Calculations on a neutral Pt vacancy (site 2 of 3) in PdPtGe (space group P1) (27-atom cell, from the pure elements) with GGA-PBE yield a defect formation energy of 0.41 eV. Calculations on the InAl4P3As2 (100) surface (space group Imm2) (8.0 Å thick film) with GGA-PBEsol yield an ionization potential of 5.39 eV. Calculations on a substitutional N impurity at the S site in ScTlS2 (space group P6_3/mmc) (1 in every 16 substituted) with vdW-DF-C09 yield a theoretical width of the largest electronic gap close to E_F of 0.905 eV and a theoretical HOMO-LUMO gap of 0.000 eV. Experiment gives undoped ScTlS2 (P63/mmc) a band gap of 1.51 eV (optical). With GGA-PBE, we obtain for a substitutional B impurity at the Zn site in Ag2ZnO4 (space group I4_1/amd) (1 in every 4 substituted) (remark: doubtful) a net magnetic moment of the simulation cell (spin only) of 0.000 μB and a largest on-site spin moment of 0.000 μB. Calculations on the WMo2 (001) surface (space group I4/mmm) (18.8 Å thick film) with GGA-PBEsol yield a vacuum work function of 3.99 eV. Calculations on Ca2OsH6 (space group Fm-3m) with PBE0@PBE yield a theoretical E_g of 4.84 eV. With GGA-PBE, we obtain for the (11-20) surface of SnSi5 (space group P3m1) (4.0 Å film, hydrogen-capped) an ionization potential of 5.10 eV. With DFT-LDA, we obtain for an atomically thin sheet of Bi2Te2S an electron affinity of 4.87 eV.